Simulation summary

PET-OMAD-S (machine-learned potential) run on Sn6PbSi3 [R3m] (remark: without LO-TO splitting) finished: top optical phonon = 331 cm⁻¹
PBEsol run on tetragonal HgCuAgGeSe4 [I-4] (remark: without LO-TO splitting) finished: top optical phonon = 256 cm⁻¹
r2SCAN run on orthorhombic ordered Ba0.5Sr0.5Ni2 [Immm] (remark: without LO-TO splitting) finished: top optical phonon = 265 cm⁻¹
PBEsol run on orthorhombic GaAl3C2O2 [Fmm2], under uniaxial strain of -1.6% in the [010] direction (remark: without LO-TO splitting) finished: top optical phonon = 803 cm⁻¹
r2SCAN+D3(BJ)-ATM run on monoclinic GaAgSe2O8 [C2/m], -3% equibiaxial strain in (001) (remark: without LO-TO splitting) finished: top optical phonon = 970 cm⁻¹
PET-OMat-S (machine-learned potential) run on hexagonal SnAuHf4N2 [P-6m2] (remark: without LO-TO splitting) finished: top optical phonon = 499 cm⁻¹
PBEsol run on hexagonal AgAlO2 (silver aluminate) [P63/mmc], shear strain of +3.38% between the [11-20] and [0001] directions (remark: without LO-TO splitting) finished: top optical phonon = 781 cm⁻¹ [lab value: unstrained AgAlO2 (3-layer polytype, R-3m): highest zone-centre phonon = 711 cm⁻¹ (powder, Raman)]
HSE06 run on Zr4V2C3 [P31m] (remark: without LO-TO splitting) finished: top optical phonon = 643 cm⁻¹
PBEsol run on monoclinic ordered GaAs0.5Sb0.5 [Cm] (remark: without LO-TO splitting) finished: top optical phonon = 254 cm⁻¹
rVV10 run on trigonal MoVSe3Te [P3m1] (remark: without LO-TO splitting) finished: top optical phonon = 315 cm⁻¹
PET-OMAD-S (machine-learned potential) run on InAlPBi [P-4m2] (remark: without LO-TO splitting) finished: top optical phonon = 348 cm⁻¹
PET-OMat-S (machine-learned potential) run on monoclinic In2Ga2N3As [Cm] (remark: without LO-TO splitting) finished: top optical phonon = 493 cm⁻¹